Calculated properties

Bi2Ir2O7 (Fd-3m), +1.5% (111) biaxial strain / r2SCAN / theoretical band gap: 0.00 eV; vs expt.: unstrained Bi2Ir2O7 (Fd-3m): band gap 0 eV (a metal, no gap)
PbSe (P63mc) / LC-ωPBE / theoretical band gap: 3.94 eV; vs expt.: PbSe (Fm-3m): band gap 0.27 eV (approximate)
C12H24N2Te2 (P-1) / HSE06+D3(BJ) / theoretical band gap: 1.67 eV
KBiHf2O6 (R3) / HSE12s / theoretical band gap: 5.18 eV
La2Y3ScS9 (P3m1) / M06-HF / theoretical band gap: 6.79 eV
alpha-PbO2-type GeO2 / LDA / theoretical band gap: 1.89 eV; vs expt.: GeO2 (rutile, P42/mnm): optical gap 5.35 eV (direct-allowed transition)
NaLi2InF6 (R3) / evGW0@r2SCAN / theoretical band gap: 9.95 eV
D03 Fe3Al, -2.4% uniaxial strain parallel to [111] / HISS / theoretical band gap: 0.00 eV; vs expt.: unstrained Fe3Al (Fm-3m): band gap 0 eV (metallic, no gap)
MnGeO3 (Cmcm) / HSE06 (remark: not the ground state) / theoretical band gap: 2.71 eV
Sc3CP (Cmcm) / HSE06 / theoretical band gap: 0.00 eV
Pb5CdSeTe5 (P3m1), lattice fixed to that of Pb5ZnSeTe5 / HSE06 / theoretical band gap: 0.99 eV
ErCoC (P42/mmc), -1.6% uniaxial strain parallel to [100] / HSE06 / theoretical band gap: 0.00 eV
Pd2MnGa (Fm-3m), at p = 10 GPa / PBEsol / theoretical band gap: 0.00 eV
Sn3Bi4 (P-43m), at 2 GPa / r2SCAN / theoretical band gap: 0.21 eV
In2AlP3 (C2/m), +0.75% (001) biaxial strain / HSE06 / theoretical band gap: 0.00 eV
Ag3InAl2Se6 (I-4), at p = 4 GPa / TASK / theoretical band gap: 2.15 eV
SiHBr3 (P63) / HSE06+D3(BJ) / theoretical band gap: 5.92 eV
GaSbSe (Cm), at p = 2 GPa / GLLB-SC / theoretical band gap: 1.72 eV
W6PtCu (P4/mmm) / PBEsol / theoretical band gap: 0.00 eV
Bi2O3 (P31c), -3.6% biaxial strain parallel to (0001), zero out-of-plane strain / DSH / theoretical band gap: 2.34 eV; vs expt.: unstrained Bi2O3 (α, monoclinic, P21/c): band gap 2.85 eV
Pd2Si5GeP4 (P1), -1.5% uniaxial strain parallel to [010] / HSE06 / theoretical band gap: 0.42 eV
MoSe2 (P-6m2), at p = 1 GPa / HSE06+D3 / theoretical band gap: 1.42 eV; vs expt.: MoSe2 (P63/mmc) at ambient pressure: band gap 1.09 eV (indirect, bulk)
BaTiO3 (Pm-3m), on the lattice of BaTaO3 / WC / theoretical band gap: 1.61 eV; vs expt.: unstrained BaTiO3 (Pm-3m): band gap 3.41 eV (thermal gap from high-temperature equilibrium conductivity (above 600 C), conductivity minimum vs PO2)
Sr2Ca2SbBiSe (I4mm) / r2SCAN / theoretical band gap: 1.09 eV
HfZr2S5Te (P1), +2% (001) biaxial strain / GLLB-SC / theoretical band gap: 1.87 eV
MnCo2Ni9 (I4/mmm), I4/mmm ordered phase, 56% dissimilar pairs / r2SCAN / theoretical band gap: 0.00 eV
Sr2UP2O10 (C2/m) / HISS / theoretical band gap: 5.58 eV
LiTlTiF6 (P312), +3% biaxial strain in the (0001) plane, other dimensions held / rSCAN / theoretical band gap: 4.23 eV
Zr6CrSb2 (P-62m), -1.5% uniaxial strain parallel to [1-100] / HISS / theoretical band gap: 0.00 eV
ScPb2TaO6 (P4/mmm), at p = 8 GPa / vdW-DF-cx / theoretical band gap: 1.91 eV
AgAl3Bi2Se2 (P-4m2) / HLE17 / theoretical band gap: 0.18 eV
U3As4 (I-43d) / HSE06 / theoretical band gap: 0.00 eV; vs expt.: band gap 0 eV (a metal, no gap)